Computed values

Calculations on TaNbSi₄ (tantalum niobium silicide) in P6₂22 with r²SCAN+rVV10 yield a formation energy of -0.53 eV per atom.

Calculations on Cu₂TiO₃ (copper titanium oxide) in Fd-3m with HSE06 yield a formation energy of -1.68 eV per atom.

Calculations on Sc₂Se₂S in Fddd with r2SCAN yield a formation energy of -2.04 eV per atom.

With r2SCAN, we obtain for Ta₂Ru₃Hg₂ intermetallic in I4/mmm a formation energy of -0.21 eV per atom.

With HSE06, we obtain for Mg₉Ni₆Ga₄O₂₁ (magnesium nickel gallium oxide) in P1 a formation energy of -2.18 eV per atom.

Calculations on Cs₁₂O₃Te₂ in R-3m with r²SCAN+rVV10 yield a formation energy of -1.09 eV per atom.

Calculations on CdI2-type SiS2 in P-3m1 with r²SCAN+D4 yield a formation energy of -0.65 eV per atom. Experimentally, SiS2 (Ibam) has a formation enthalpy of -250 kJ/mol (298 K, thermochemical tables).

Calculations on HfZr₂GeO₈ in I-42m with HSE06 yield a formation energy of -3.13 eV per atom.

With r2SCAN, we obtain for Ta₂₈O₃₃ (tantalum oxide) in Cmmm a formation energy of -2.33 eV per atom.

Calculations on CsNb₃O₆ (cesium niobium oxide) in R-3c with r²SCAN+rVV10 yield a formation energy of -2.62 eV per atom.

With r2SCAN, we obtain for SrNi₇Al₈ intermetallic in R-3m a formation energy of -0.58 eV per atom.

Calculations on CdBeSe₂ (cadmium beryllium selenide) in P4₁2₁2 with r²SCAN+rVV10 yield a formation energy of -0.76 eV per atom.

Calculations on Fe₁₆Co₃₂Si₁₅ (iron cobalt silicide) in Im-3m with r2SCAN yield a formation energy of -0.38 eV per atom.

Calculations on BiCu₂O₃ (bismuth copper oxide) in P2₁/m with r²SCAN+U+rVV10 yield a formation energy of -0.92 eV per atom.

With r²SCAN+rVV10, we obtain for LaO (lanthanum monoxide) in Cm a formation energy of -3.08 eV per atom.

With r2SCAN, we obtain for MgHf4Nb6Sn4C8 in P2/m a formation energy of -0.67 eV per atom.